Computed values

PET-OMat-S (machine-learned potential) gives RuCoNiSi6 (#156) (+3% (0001) biaxial strain) an E_strained − E_unstrained of 14.10 meV atom⁻¹ and an average in-plane stress (tensile positive) of 5.750 GPa.

DFT (PBE) predicts that PdPt2Ni9 (#123) has an average volume per atom of 12 A^3/atom.

DFT (PBEsol) gives ZrNbCN (#123) (biaxially strained by +1% in the (001) plane, cell otherwise fixed) an average DOS within approximately ±0.2 eV of the Fermi level of 0.368 states/eV per atom, a mean Fermi speed of 7.729 10⁵ m/s, an E_strained − E_unstrained of 4.880 meV atom⁻¹ and an average in-plane stress (tensile positive) of 6.793 GPa.

DFT (PBEsol) gives YRe2SiC (#63) a first-shell Y bond distance (max.) of 2.703 Å.

HSE06@PBE gives a sheet of ZrSSe a VBM depth below vacuum of 6.2 eV.

PET-OMAD-S (machine-learned potential) predicts that WO3 (#113) has an average volume per atom of 14 A^3/atom. Measurements on WO3 (P21/c) find a volume of 13.22 Å³/atom (diffraction).

DFT (r2SCAN) gives ZnAl2 (#164) (biaxially strained by -3% in the (0001) plane, cell otherwise fixed) a theoretical band gap Eg of 0.0 eV.

WC gives C49 TiSi2 (Cmcm) an average DOS within approximately ±0.2 eV of the Fermi level of 0.269 states/eV per atom.